DFT results

Task: estimate the DFT-LDA result for paraelectric CDP.
Answer: second-order elastic constant C$_{33}$ 44.3 GPa, second-order elastic constant C$_{44}$ 10.4 GPa and second-order elastic constant C$_{66}$ 9.7 GPa

Q: What does BEEF-vdW give for tetragonal La1 Ni1 O2 (space group P4/mmm)?
A: The second-order elastic constant C$_{33}$ is 235 GPa, the second-order elastic constant C$_{44}$ is 35.2 GPa and the second-order elastic constant C$_{66}$ is 76.4 GPa.

In experiments on ZnS (P63mc), the C33 is 140.8 GPa, the C44 is 28.6 GPa and the C66 is 32.4 GPa.
Task: estimate the revPBE+D3 result for hexagonal zinc(II) sulfide.
Answer: second-order elastic constant C$_{33}$ 149 GPa, second-order elastic constant C$_{44}$ 25.7 GPa and second-order elastic constant C$_{66}$ 30.4 GPa

Task: estimate the PBE0 result for Ti$_2$AlN MAX phase.
Answer: second-order elastic constant C$_{33}$ 324 GPa, second-order elastic constant C$_{44}$ 138 GPa and second-order elastic constant C$_{66}$ 144 GPa

Experimentally, Mg2Sn (Fm-3m) has a C44 of 36.6 GPa (300 K).
Q: What does vdW-DF2 give for cubic magnesium stannide?
A: The second-order elastic constant C$_{33}$ is 57.3 GPa, the second-order elastic constant C$_{44}$ is 26.5 GPa and the second-order elastic constant C$_{66}$ is 26.5 GPa.

Task: estimate the DFT-LDA result for monoclinic indium niobate (InNbO$_4$) (space group P2/c).
Answer: second-order elastic constant C$_{33}$ 291 GPa, second-order elastic constant C$_{44}$ 69.3 GPa and second-order elastic constant C$_{66}$ 68.4 GPa

Task: estimate the revPBE+D3 result for eulytine (bismuth orthosilicate).
Answer: second-order elastic constant C$_{33}$ 146 GPa, second-order elastic constant C$_{44}$ 50.0 GPa and second-order elastic constant C$_{66}$ 50.0 GPa

Task: estimate the r2SCAN0 result for orthorhombic Ca1 O3 Pt1 (space group Cmcm).
Answer: second-order elastic constant C$_{33}$ 376 GPa, second-order elastic constant C$_{44}$ 79.6 GPa and second-order elastic constant C$_{66}$ 104 GPa

When KCl (Fm-3m) is measured, the C44 is 6.31 GPa (NaCl type, single crystal, 298 K, adiabatic).
Task: estimate the MS2 result for sylvite (potassium chloride).
Answer: second-order elastic constant C$_{33}$ 44.5 GPa, second-order elastic constant C$_{44}$ 6.7 GPa and second-order elastic constant C$_{66}$ 6.7 GPa

Q: What does DFT (PBEsol) give for orthorhombic H4 Mg10 O18 Si3 (space group Pnn2)?
A: The second-order elastic constant C$_{33}$ is 272 GPa, the second-order elastic constant C$_{44}$ is 85.9 GPa and the second-order elastic constant C$_{66}$ is 85.4 GPa.

Q: What does MS2 give for tetragonal CsPb$_2$Br$_5$?
A: The second-order elastic constant C$_{33}$ is 14.2 GPa, the second-order elastic constant C$_{44}$ is 8.0 GPa and the second-order elastic constant C$_{66}$ is 15.6 GPa.

When Ti5Si3 (P63/mcm) is measured, the C33 is 268 GPa (hexagonal Ti5Si3, 298 K), the C44 is 93 GPa (hexagonal Ti5Si3, 298 K) and the C66 is 89.3 GPa (single crystal, rectangular parallelepiped resonance).
Task: estimate the rev-vdW-DF2 result for hexagonal pentatitanium trisilicide.
Answer: second-order elastic constant C$_{33}$ 273 GPa, second-order elastic constant C$_{44}$ 92.8 GPa and second-order elastic constant C$_{66}$ 84.7 GPa

Q: What does PBE+U give for crednerite CuMnO$_2$?
A: The second-order elastic constant C$_{33}$ is 338 GPa, the second-order elastic constant C$_{44}$ is 28.7 GPa and the second-order elastic constant C$_{66}$ is 39.0 GPa.

In experiments on Mg2Pb (Fm-3m), the C44 is 30.9 GPa.
Task: estimate the r2SCAN+D4 result for antifluorite magnesium plumbide.
Answer: second-order elastic constant C$_{33}$ 81.6 GPa, second-order elastic constant C$_{44}$ 37.3 GPa and second-order elastic constant C$_{66}$ 37.3 GPa

Task: estimate the BLYP result for hexagonal Ba1 O11 V6 (space group P6$_3$/mmc).
Answer: second-order elastic constant C$_{33}$ 243 GPa, second-order elastic constant C$_{44}$ 83.0 GPa and second-order elastic constant C$_{66}$ 89.5 GPa

In the lab, W (Im-3m) shows a C44 of 151 GPa (bcc, single crystal, 298 K).
Q: What does r2SCAN meta-GGA give for body-centered cubic tungsten?
A: The second-order elastic constant C$_{33}$ is 561 GPa, the second-order elastic constant C$_{44}$ is 155 GPa and the second-order elastic constant C$_{66}$ is 155 GPa.

Q: What does PBE+D3 give for rhombohedral praseodymium aluminate (PrAlO$_3$) (space group R$\bar{3}$c)?
A: The second-order elastic constant C$_{33}$ is 401 GPa, the second-order elastic constant C$_{44}$ is 121 GPa and the second-order elastic constant C$_{66}$ is 109 GPa.

Experiment gives Cs2AgBiBr6 (Fm-3m) a C44 of 8.56 GPa (single crystal, inelastic X-ray scattering).
Q: What does r2SCAN+rVV10 give for CABB double perovskite?
A: The second-order elastic constant C$_{33}$ is 49.1 GPa, the second-order elastic constant C$_{44}$ is 8.5 GPa and the second-order elastic constant C$_{66}$ is 8.5 GPa.

Q: What does r2SCANh give for chalcopyrite zinc germanium arsenide (space group I$\bar{4}$2d)?
A: The second-order elastic constant C$_{33}$ is 113 GPa, the second-order elastic constant C$_{44}$ is 58.9 GPa and the second-order elastic constant C$_{66}$ is 57.6 GPa.

In the lab, Sb (R-3m) shows a C33 of 44.5 GPa (single crystal, ultrasonic pulse echo), a C44 of 39.3 GPa (single crystal, 295 K) and a C66 of 34.2 GPa (single crystal, 298 K).
Q: What does SCAN give for rhombohedral antimony (space group R$\bar{3}$m)?
A: The second-order elastic constant C$_{33}$ is 56.7 GPa, the second-order elastic constant C$_{44}$ is 39.7 GPa and the second-order elastic constant C$_{66}$ is 44.5 GPa.

Task: estimate the rev-vdW-DF2 result for gadolinium aluminate perovskite.
Answer: second-order elastic constant C$_{33}$ 367 GPa, second-order elastic constant C$_{44}$ 136 GPa and second-order elastic constant C$_{66}$ 150 GPa

Task: estimate the BEEF-vdW result for tetragonal barium tungstate.
Answer: second-order elastic constant C$_{33}$ 72.7 GPa, second-order elastic constant C$_{44}$ 24.8 GPa and second-order elastic constant C$_{66}$ 28.6 GPa

When LuPO4 (I41/amd) is measured, the C33 is 382 GPa (Brillouin scattering), the C44 is 84.6 GPa (Brillouin scattering) and the C66 is 21.7 GPa (Brillouin scattering).
Task: estimate the BEEF-vdW result for xenotime-type lutetium orthophosphate.
Answer: second-order elastic constant C$_{33}$ 352 GPa, second-order elastic constant C$_{44}$ 76.0 GPa and second-order elastic constant C$_{66}$ 21.9 GPa

Experimentally, ZnTe (F-43m) has a C44 of 31.1 GPa (cubic, single crystal, 298 K).
Task: estimate the DFT-LDA result for zinc-blende ZnTe.
Answer: second-order elastic constant C$_{33}$ 78.0 GPa, second-order elastic constant C$_{44}$ 35.1 GPa and second-order elastic constant C$_{66}$ 35.1 GPa

Q: What does DFT (PBE) give for cubic perovskite thallium manganese chloride (space group Pm$\bar{3}$m)?
A: The second-order elastic constant C$_{33}$ is 55.3 GPa, the second-order elastic constant C$_{44}$ is 15.8 GPa and the second-order elastic constant C$_{66}$ is 15.8 GPa.

Measurements on Ce1 In5 Rh1 (P4/mmm) find a C33 of 141.4 GPa (tetragonal HoCoGa5 type, single crystal, 300 K, resonant ultrasound spectroscopy), a C44 of 43.4 GPa (tetragonal HoCoGa5 type, single crystal, 300 K, resonant ultrasound spectroscopy) and a C66 of 41.8 GPa (tetragonal HoCoGa5 type, single crystal, 300 K, resonant ultrasound spectroscopy).
Q: What does revPBE+D3 give for tetragonal Ce1 In5 Rh1 (space group P4/mmm)?
A: The second-order elastic constant C$_{33}$ is 137 GPa, the second-order elastic constant C$_{44}$ is 50.0 GPa and the second-order elastic constant C$_{66}$ is 43.2 GPa.

Task: estimate the optB88-vdW result for chalcopyrite copper gallium disulfide.
Answer: second-order elastic constant C$_{33}$ 105 GPa, second-order elastic constant C$_{44}$ 47.4 GPa and second-order elastic constant C$_{66}$ 48.3 GPa

Q: What does DFT (PBE) give for orthorhombic gadolinium orthoferrite (space group Pnma)?
A: The second-order elastic constant C$_{33}$ is 257 GPa, the second-order elastic constant C$_{44}$ is 75.0 GPa and the second-order elastic constant C$_{66}$ is 98.6 GPa.

When TlInSe2 (I4/mcm) is measured, the C33 is 83.54 GPa (single crystal, ultrasonic pulse-echo overlap), the C44 is 11.88 GPa (single crystal, ultrasonic pulse-echo overlap) and the C66 is 11.24 GPa (single crystal, ultrasonic pulse-echo overlap).
Q: What does optB88-vdW give for tetragonal TlInSe2 (space group I4/mcm)?
A: The second-order elastic constant C$_{33}$ is 73.7 GPa, the second-order elastic constant C$_{44}$ is 11.8 GPa and the second-order elastic constant C$_{66}$ is 11.1 GPa.

Q: What does PBE+U give for HoMnO3 (space group P63cm)?
A: The second-order elastic constant C$_{33}$ is 286 GPa, the second-order elastic constant C$_{44}$ is 86.8 GPa and the second-order elastic constant C$_{66}$ is 40.5 GPa.

Task: estimate the r2SCAN meta-GGA result for monoclinic zirconium oxide (space group P2$_1$/c).
Answer: second-order elastic constant C$_{33}$ 250 GPa, second-order elastic constant C$_{44}$ 86.1 GPa and second-order elastic constant C$_{66}$ 129 GPa

Q: What does HSEsol give for α-lithium iridate (space group C2/m)?
A: The second-order elastic constant C$_{33}$ is 198 GPa, the second-order elastic constant C$_{44}$ is 53.3 GPa and the second-order elastic constant C$_{66}$ is 69.0 GPa.